[HISS] tetragonal Ti3Cu4 [I4/mmm, no. 139], +1% [001] uniaxial strain: V/N = 13.9 Å³ per atom [observed: unstrained Ti3Cu4 (I4/mmm): volume 13.86 Å³/atom (diffraction)]
[r²SCAN+D3(BJ)] trigonal Ge3Sn2S5Se5 [P3m1, no. 156]: V/N = 22.6 Å³ per atom
[MACE-MPA-0 (machine-learned potential)] hexagonal Nb2Cu3Ag [P-6m2, no. 187]: V/N = 14.9 Å³ per atom
[LDA] orthorhombic ReIr5 [Cmmm, no. 65], (001) biaxial strain, ε = +1.5%: V/N = 14.1 Å³ per atom
[PBEsol] rhombohedral B5P2As2Sb [R3m, no. 160]: V/N = 13.6 Å³ per atom
[r2SCAN] rhombohedral Pb6SnSe7 [R-3m, no. 166]: V/N = 29.2 Å³ per atom
[PBEsol] hcp Au: V/N = 17.0 Å³ per atom [observed: volume 17.77 Å³/atom (diffraction)]
[r²SCAN+rVV10] trigonal MoWTe4 [P-3m1, no. 164], (2,2) superlattice: V/N = 25.7 Å³ per atom
[AM05] cubic Zr3TiO8 [P-43m, no. 215], (001) biaxial strain, ε = -0.8%: V/N = 10.7 Å³ per atom
[PBEsol] tetragonal Na2TlNbO4 [I-42m, no. 121], (001) biaxial strain, ε = -2%: V/N = 16.4 Å³ per atom
[vdW-DF-C09] tetragonal K2MgCdSb2 [P-4m2, no. 115]: V/N = 30.6 Å³ per atom
[LDA] ZrSiS [P4/nmm]: V/N = 16.3 Å³ per atom [observed: volume 16.86 Å³/atom (diffraction)]
[r²SCAN0] AlGaSbBi [I212121]: V/N = 29.9 Å³ per atom
[r2SCAN] CuAl5 [P-62m]: V/N = 15.2 Å³ per atom
[PBEsol] tetragonal RhAl5 [P4/mmm, no. 123]: V/N = 15.3 Å³ per atom
[MACE-MPA-0 (machine-learned potential)] monoclinic CrCu4 [C2/m, no. 12]: V/N = 11.9 Å³ per atom
[LDA] rhombohedral CO2 [R-3c, no. 167]: V/N = 12.4 Å³ per atom [observed: CO2 (Pa-3): volume 14.82 Å³/atom (150 K, diffraction)]
[r²SCAN+SOC] orthorhombic Ti2Zr2BiSb [Cmcm, no. 63]: V/N = 21.6 Å³ per atom
[r2SCAN] orthorhombic Ti3O [Cmmm, no. 65]: V/N = 13.4 Å³ per atom [observed: Ti3O (P-31c): volume 13.72 Å³/atom (diffraction)]
[r2SCAN] monoclinic Ta2O5 [C2/m, no. 12] (remark: doubtful: a label or description may not fit the structure that was computed): V/N = 17.5 Å³ per atom [observed: Ta2O5 (Pmmm): volume 12.73 Å³/atom (diffraction)]
[r²SCAN+SOC] ZrIn3 [Fmmm]: V/N = 22.4 Å³ per atom
[r2SCAN] tetragonal In5GaP6 [P-4m2, no. 115]: V/N = 24.8 Å³ per atom
[HSE06] tetragonal VMnRu2 [P4/mmm, no. 123]: V/N = 13.5 Å³ per atom
[optB88-vdW] orthorhombic RbSr2TaO5 [Immm, no. 71]: V/N = 16.2 Å³ per atom
[r2SCAN] tetragonal In4NAs2Sb [I-42m, no. 121], at 0.5 GPa: V/N = 25.7 Å³ per atom
[SevenNet-0 (machine-learned potential)] tetragonal Ta5Pt2 [I4/mmm, no. 139]: V/N = 17.5 Å³ per atom
[MACE-MPA-0 (machine-learned potential)] rhombohedral KBiTe2 [R3m, no. 160], at 3 GPa: V/N = 34.5 Å³ per atom
[PBEsol] tetragonal NiIn2 [P4/mmm, no. 123]: V/N = 19.1 Å³ per atom
[SevenNet-0+D3(BJ) (machine-learned potential)] LiK2BiCl6 [R3] (remark: doubtful): V/N = 27.1 Å³ per atom
[BEEF-vdW] Rh3PtAl4 [Pmmm], at 1.5 GPa: V/N = 13.8 Å³ per atom
[PBEsol] Ag2InO4 [I41/a]: V/N = 11.9 Å³ per atom
[SevenNet-l3i5 (machine-learned potential)] Zn2CdHgS3Se [Pm]: V/N = 24.1 Å³ per atom